First-principles data

With optB86b-vdW, we obtain for SbSBr in Pnma a ΔEf of -0.49 eV atom⁻¹.
As measured, Sb2Se3 (Pnma) has a refractive index of 4.939 (at 800 nm, crystalline state, ellipsometry). With DFT-PBE, we obtain for orthorhombic Sb₂Se₃ in Pnma (remark: of the electrons alone, at long wavelengths) an index of refraction of 3.93 and a birefringence magnitude of 1.28.
Experimentally, NiO (Fm-3m) has a formation enthalpy of -1.242 eV/atom (298 K, Kubaschewski thermochemical tables). With BEEF-vdW, with its ensemble's spread, we obtain for NiO in Fm-3m a ΔEf of -0.68 eV atom⁻¹.
Calculations on Ba2B6O9(OH)4 in P21 with r²SCAN+rVV10 yield a ΔEf of -2.48 eV atom⁻¹.
Measurements on Na2S (Fm-3m) find a volume of 23.39 Å³/atom (diffraction). With B3LYP, we obtain for antifluorite Na₂S a cell volume per atom of 23.5 Å^3/atom.
Experimentally, CeB4 (P4/mbm) has a volume of 10.62 Å³/atom (diffraction). Calculations on CeB₄ in P4/mbm with PBE0 yield a cell volume per atom of 10.2 Å^3/atom.
With r²SCAN0, we obtain for Fe₂B₂O₅ in P1̄ a Fe spin moment of 3.46 Bohr magnetons.
Experiment gives CeO2 (Fm-3m) a band gap of 3.2 eV (cubic). With HSE06+D3, we obtain for ceria (CeO₂) a calculated energy band gap of 3.72 eV.
Calculations on Mo₂S₃ in P2₁/m with DFT-PBEsol yield a lattice parameter a of 6.057 angstrom, a b of 3.156 angstrom, a unit-cell edge length c of 8.530 angstrom and a β of 102.54 degrees.
Calculations on CaSnO₃ in Pnma with PBE0 yield a calculated Eg^dir of 5.06 eV.
Calculations on cubic perovskite CsCaCl3 in Pm-3m with vdW-DF3-opt2 yield a ΔEf of -2.52 eV atom⁻¹.
As measured, Sn4As3 (R3m) has a highest zone-centre phonon of 178 cm⁻¹ (single crystal, polarized Raman). With OFR2, we obtain for Sn₄As₃ in R3̄m (remark: without LO-TO splitting) a top zone-centre optical mode of 170 cm^-1.
In the lab, La4FeSb2S10 (Pbcm) shows a = 15.066, b = 7.59, c = 13.341 Å (293 K, diffraction, on the paper's own axes). Calculations on La₄FeSb₂S₁₀ in Pbcm with HSE06+D3 yield a lattice parameter a of 14.798 angstrom, a b of 7.482 angstrom and a unit-cell edge length c of 13.141 angstrom.
Experiment gives ZnS (F-43m) a shear modulus of 33 GPa (cubic, 293 K, polycrystal average from single-crystal data), a Young's modulus of 74.5 GPa (zinc blende), a Poisson's ratio of 0.29 (sphalerite, CVD material), a C11 of 108 GPa (cubic, single crystal, 298 K) and a C12 of 64.6 GPa (sphalerite, single crystal, 298 K). With optB86b-vdW, we obtain for zinc-blende ZnS in F-43m an isotropic modulus of rigidity of 32.9 GPa, a polycrystalline elastic modulus E of 86.1 GPa, an effective isotropic Poisson ratio of 0.306, an elastic stiffness coefficient c11 of 100 GPa, an elastic stiffness coefficient c12 of 60.9 GPa and an elastic stiffness coefficient c13 of 60.9 GPa.
Experiment gives Ga2S3 (Cc) a highest zone-centre phonon of 411 cm⁻¹ (powder, infrared spectroscopy). Calculations on α′-Ga₂S₃ in Cc with DFT-PBEsol (remark: without LO-TO splitting) yield a top zone-centre optical mode of 393 cm^-1.
Calculations on NiNb₂O₆ in Pbcn with PBE+U yield a Ni spin moment of 1.73 Bohr magnetons.